Simulation summary

Crystal; Symmetry; Case; lab value; Functional; Remark; Result
In3Al3P5As; Pmm2; neutral P monovacancy (site 3 of 5), cell size N_atoms = 24; -; rSCAN; -; "theoretical widest gap near the Fermi level 0.604 eV; theoretical gap between filled and empty levels 0.000 eV"
InGa3Sb4; P3m1; Al substituting for In, 1/4 substitution; undoped Ga0.75In0.25Sb (alloy, F-43m): band gap 0.5 eV (polycrystal, 300 K, electrical and optical); HSE06; -; "theoretical widest gap near the Fermi level 0.445 eV; theoretical gap between filled and empty levels 0.445 eV"
Pb2HfTiO6; Cm; neutral O monovacancy (site 1 of 4), cell size N_atoms = 30; -; HSE06; -; "theoretical widest gap near the Fermi level 1.917 eV; theoretical gap between filled and empty levels 1.435 eV"
CsPbCO3F; P-6m2; Tl substituting for Pb, 1/6 substitution; undoped CsPbCO3F (P-6m2): band gap 4.1 eV (experimental value quoted from Tran et al. 2014); HSE06; doubtful: the cell's symmetry or starting geometry may have kept it from a lower structure; "theoretical widest gap near the Fermi level 3.735 eV; theoretical gap between filled and empty levels 0.000 eV"
YSc2In3N6; P4/mmm; neutral Y monovacancy, cell size N_atoms = 48; -; DD-PBE0; -; "theoretical widest gap near the Fermi level 0.988 eV; theoretical gap between filled and empty levels 0.000 eV; net spin moment of the cell 1 μB; largest spin moment on one atom 0.101 μB"
Fr2PdBr6; Fm-3m; neutral Br monovacancy, cell size N_atoms = 36; -; HSE06; -; "theoretical widest gap near the Fermi level 1.352 eV; theoretical gap between filled and empty levels 1.352 eV; net spin moment of the cell 1 μB; largest spin moment on one atom 0.459 μB"
Cd3SeTe2; P-4m2; P substituting for Te (site 2 of 3), 1/8 substitution; -; PBEsol; -; "theoretical widest gap near the Fermi level 0.429 eV; theoretical gap between filled and empty levels 0.000 eV"
Mg3Zn4O7; R3; neutral O monovacancy (site 3 of 3), cell size N_atoms = 28; -; r²SCAN; -; "theoretical widest gap near the Fermi level 2.576 eV; theoretical gap between filled and empty levels 2.576 eV"
Ag3PS4; Pmn21; C substituting for S (site 2 of 3), 1 in 16; undoped Ag3PS4 (Pmn21): band gap 2.43 eV (powder, diffuse reflectance); r²SCAN+D3(BJ)-ATM; -; "theoretical widest gap near the Fermi level 1.097 eV; theoretical gap between filled and empty levels 0.116 eV"
Li2MgCoF6; R3; neutral F monovacancy (site 1 of 2), cell size N_atoms = 40; -; DD-r²SCANH; doubtful: the result may owe much to the strain of another method's geometry; "theoretical widest gap near the Fermi level 3.738 eV; theoretical gap between filled and empty levels 3.589 eV"
M-YTaO4; C2/c; -; optical gap 5.0 eV (single crystal, absorption edge from Tauc plots of polarized transmittance); HSE06; -; "theoretical widest gap near the Fermi level 5.704 eV; theoretical gap between filled and empty levels 5.704 eV"
high-pressure clinoenstatite (MgSiO3); C2/c; Nb substituting for Si, 1/8 substitution; undoped MgSiO3 (enstatite, Pbca): band gap 8.8 eV (300 K, normal-incidence specular reflectance); HSE06; -; "theoretical widest gap near the Fermi level 3.522 eV; theoretical gap between filled and empty levels 2.760 eV; net spin moment of the cell 1 μB"